Within r2SCAN+rVV10, layered hexagonal (held flat) Al0.75Sc0.25N with B on 8.33% of the cation sites (clamped to the wurtzite phase's (0001) plane at +2% biaxial strain, one quasi-random Al32Sc12B4N48 cell) (remark: not checked against measurements) is found to have an a-axis lattice parameter of 3.270 angstrom and a lattice constant c of 4.451 angstrom. Within r²SCAN, wurtzite Ga0.75Sc0.25N with 2.08% In on the cation sublattice (cell and ions relaxed to zero stress, single Ga35Sc12InN48 SQS cell) (remark: not checked against measurements) is found to have an a-axis lattice parameter of 3.279 angstrom and a lattice constant c of 5.221 angstrom. Within LDA, Si-doped zinc-blende GaN (12.5% of cation sites) with 4.17% compensating cation vacancies (cell and ions relaxed to zero stress, single Ga40Si6N48 SQS cell) (remark: not checked against measurements) is found to have an a-axis lattice parameter of 4.414 angstrom. Within LDA, TbScO3 in its perovskite form (relaxed to zero stress, Pnma symmetry, referred to the pseudocubic cell with a ≤ b ≤ c) (remark: this method missed its lab check) is found to have a cell length a of 3.891 angstrom, a lattice constant b of 3.897 angstrom, a lattice parameter c of 3.897 angstrom and a volume per formula unit of 58.99 Å³. polar orthorhombic ZrO2 (space group 29) with a cation-site Ce fraction of 6.25% ((001) growth plane, -1% biaxial strain, disorder represented by a single quasi-random Zr30Ce2O64 supercell) was studied in r2SCAN+rVV10 (remark: not checked against measurements), where its a-axis lattice parameter equals 5.236 angstrom, its b equals 5.037 angstrom and its lattice constant c equals 5.145 angstrom. Within HSE06, polar orthorhombic (Pca21) Hf0.5Zr0.5O2 with Y on 6.25% of the cation sites, Ce on 3.12% of the cation sites and compensating vacancies on 1.56% of the O sites (stress-free, one quasi-random Zr15Hf14Y2CeO63 cell) (remark: not checked against measurements) is found to have an a-axis lattice parameter of 5.272 angstrom, a b of 5.075 angstrom and a lattice constant c of 5.111 angstrom. NiAs-type platinum monobismuthide was studied in RPBE, where its a-axis length equals 4.461 angstrom and its lattice parameter c equals 5.615 angstrom. When PtBi (P63/mmc) is measured, a = 4.315, c = 5.49 Å (NiAs type, powder, 298 K, X-ray diffraction). Within LDA, the planar-constrained layered hexagonal phase of ZnO with magnesium occupying entire c-axis columns at a cation fraction of 25% (fully relaxed Zn36Mg12O48 supercell) (remark: not checked against measurements) is found to have an a-axis lattice parameter of 3.403 angstrom and a lattice constant c of 4.312 angstrom. Within r²SCAN, N-doped Pca2₁ HfO2 with N substituting on 3.12% of the anion sublattice and compensating O vacancies on 1.56% of O sites (Hf32O61N2 cell, film with (111) orientation at 0% equibiaxial strain) (remark: not checked against measurements) is found to have an a-axis lattice parameter of 5.253 angstrom, a b of 5.032 angstrom and a lattice constant c of 5.075 angstrom. tetragonal Al3Os2 in I4/mmm was studied in RPBE, where its a-axis length equals 3.1445 angstrom and its lattice parameter c equals 14.334 angstrom. Experiment gives Al3Os2 (I4/mmm) a = 3.106, c = 14.184 Å. tetragonal iridium dioxide in P42/mnm (rutile prototype, Strukturbericht C4) was studied in PBEsol, where its a-axis length equals 4.473 angstrom and its lattice parameter c equals 3.154 angstrom. In experiments on it, a = 4.49, c = 3.14 Å (rutile). the planar-constrained layered hexagonal phase of AlN with 8.33% of the cations replaced by Be and 8.33% of the anions by O (cell and ions relaxed to zero stress, single Al44Be4N44O4 SQS cell) was studied in r²SCAN (remark: not checked against measurements), where its a-axis lattice parameter equals 3.264 angstrom and its lattice constant c equals 4.141 angstrom.